formula  symmetry  system  method  remark  result  observed
ZrGeSb  P4/nmm  -  LDA  -  volume 20 Å³ per atom  -
Mg2Zn  C2/c  (001) surface, 10.0 Å film  LDA  doubtful: it includes the strain energy of another functional's geometry  surface energy 0.7 J/m²  -
Ba3Sr2Ta2Nb2O15  P3m1  -  PBEsol  doubtful: the cell and its end members may not have kept one structure  energy of mixing from Ba5Ta2Nb2O15 and Sr5Ta2Nb2O15 in the P-3m1 structure 8.264 meV/atom  -
1T-PtSe2  -  atomically thin sheet, 2 layers  PBE+D3(BJ)  -  mean distance to the nearest neighbour 2.518 Å; height between the outermost atoms 7.607 Å; mean spacing of the layers 4.977 Å  -
Hf2TiNiSi8  Pm  -  PBE  -  density of states within about 0.4 eV of the Fermi level 0.279 states/eV per atom  -
Mg2SnGeO6  R3  -  HSEsol  -  computed band gap 4.6 eV  -
GaAlNP  P3m1  (11-20) surface, 3.5 Å film  PBEsol+D3  -  electron affinity 3.2 eV  -
Cu2GaAlO4  P-3m1  neutral vacancy on the gallium sublattice, 32-atom cell  HSE06  -  computed widest gap near the Fermi level 1.705 eV; computed gap between filled and empty levels 0.000 eV; net spin moment of the cell 3 μB; largest spin moment on one atom 0.251 μB  undoped CuAl0.5Ga0.5O2 (alloy, R-3m): band gap = 2.84 eV (optical absorption)
Hg2PBr  R3m  -  PBE  -  computed band gap 0.0 eV  -
ordered W0.5Mo0.5C  Pmm2  boron at the carbon position (next to 4 Mo and 2 W), 6.25% B  PBEsol  -  density of states within about 0.4 eV of the Fermi level 0.241 states/eV per atom  -
PbSnO3  Cmcm  (110) surface, 6.2 Å film  r²SCAN  -  ionization energy 5.6 eV  -
ScInN2  Cm  -  vdW-DF-cx  doubtful: it includes the strain energy of another functional's geometry  formation energy -1.2 eV per atom  -
Fe(001) surface  Fm-3m  3.4 Å film  r²SCAN  -  magnetic moment 2.9 μB per atom  -
HfTiSiGe(010) surface  Pm  16.5 Å film  PBEsol  -  work function 3.8 eV  -
MnZnS2  P4/mmm  -  r²SCAN  -  computed band gap 0.0 eV  -
ordered Sn0.2Si0.8C  R3m  neutral vacancy on the carbon sublattice (site 1 of 5), 40-atom cell  LDA  -  mean outward shift of the defect site's first shell of neighbours 0.014 Å; largest shift of a host atom 0.158 Å  -
Na2Be2O3(001) surface  P2_1/c  9.8 Å film  HSE06@PBE  -  electron affinity 1.4 eV  -
ordered In0.6Al0.4P  R3m  -  PET-OMAD-S (machine-learned potential)  -  formation energy -0.3 eV per atom  -
hexagonal perovskite RbNiCl3  -  -  r²SCAN  not the ground state  largest spin moment on one atom 1.593 μB  ordered moment = 1.2 μB (for Ni, neutron diffraction)
Tl3Br2I  P-6m2  neutral vacancy on the thallium sublattice (next to 3 Br and 3 I), 24-atom cell  PBEsol  -  mean outward shift of the defect site's first shell of neighbours 0.087 Å; largest shift of a host atom 0.320 Å  -
ordered Hf0.5Zr0.5S2  C2/m  atomically thin sheet, 1 layer  PBE+D3(BJ)  -  ionization energy 6.4 eV  -
Au6Ag(001) surface  C2/m  19.1 Å film  PBE+D3  doubtful: the k-mesh, or the interpolation on it, may be too coarse  density of states within about 0.2 eV of the Fermi level 0.263 states/eV per atom  -
TiSnS2Se2  P2/m  sheet, 2 layers  r2SCAN+rVV10  -  density of states within about 0.2 eV of the Fermi level 0.175 states/eV per atom  -
shandite-type Pd3Pb2S2  -  neutral palladium on the lead site (6-fold site), 28-atom cell, from the pure elements  PBEsol  -  formation energy 1.7 eV  -